Simulation summary

formula; symmetry; theory; remark; result; lab value
In6S7; P21/m; vdW-DF-cx; -; "lattice constant a 9.084 Å; lattice constant b 3.884 Å; lattice constant c 17.079 Å; cell angle β 101.72 degrees"; a = 9.088 Å (on the paper's own axes)
perovskite HoCoO₃; -; DFT (PBE); -; "lattice constant a 5.496 Å; lattice constant b 7.372 Å; lattice constant c 5.123 Å"; a = 5.416, b = 7.375, c = 5.144 Å (diffraction, on the paper's own axes)
B1 RbCl; -; HSEsol; -; lattice constant a 6.539 Å; a = 6.58 Å
rock-salt RbF; Fm-3m; PBE0; -; lattice constant a 5.686 Å; a = 5.64 Å (cF8)
tetragonal BiOBr; P4/nmm; revPBE; it relaxed far from the starting structure; "lattice constant a 3.975 Å; lattice constant c 11.181 Å"; a = 3.928, c = 8.116 Å (tetragonal)
Heusler Mn₂VAl; -; DFT (PBE); -; lattice constant a 5.812 Å; a = 5.897 Å
TeCl₄; C2/c; DFT (PBEsol); -; "lattice constant a 17.595 Å; lattice constant b 10.727 Å; lattice constant c 15.723 Å; cell angle β 116.32 degrees"; -
spinel ZnGa₂O₄; -; r2SCAN meta-GGA; -; lattice constant a 8.328 Å; a = 8.335 Å (spinel)
half-Heusler HfCoSb; F4̄3m; DFT (PBE); -; lattice constant a 6.071 Å; a = 6.04 Å
K3YF6; P21/c; optB86b-vdW; -; "lattice constant a 6.287 Å; lattice constant b 6.586 Å; lattice constant c 10.817 Å; cell angle β 124.15 degrees"; a = 6.338, b = 6.543 Å (single crystal, single-crystal X-ray diffraction, on the paper's own axes)
antifluorite Mg₂Pb; -; BEEF-vdW; -; lattice constant a 6.992 Å; a = 6.8 Å (CaF2 type)
RuIn₃; P4₂/mnm; HSEsol; -; "lattice constant a 6.943 Å; lattice constant c 7.191 Å"; a = 7.003, c = 7.247 Å (diffraction)
A15 V₃Ge; Pm3̄n; MS2; -; lattice constant a 4.719 Å; a = 4.769 Å (beta-W type (A15), X-ray diffraction)
body-centered tetragonal NbO₂; I4₁/a; DFT (PBEsol); -; "lattice constant a 13.629 Å; lattice constant c 5.993 Å"; a = 13.71, c = 5.985 Å (tetragonal, superstructure cell of rutile type)
1T-NiTe2; P-3m1; RPBE; -; "lattice constant a 3.923 Å; lattice constant c 5.508 Å"; a = 3.86, c = 5.27 Å (single crystal, single-crystal X-ray diffraction)
demicheleite-(I) (BiSI); -; optB86b-vdW; -; "lattice constant a 8.518 Å; lattice constant b 4.166 Å; lattice constant c 10.358 Å"; a = 8.513, b = 4.176, c = 10.262 Å (powder X-ray diffraction, on the paper's own axes)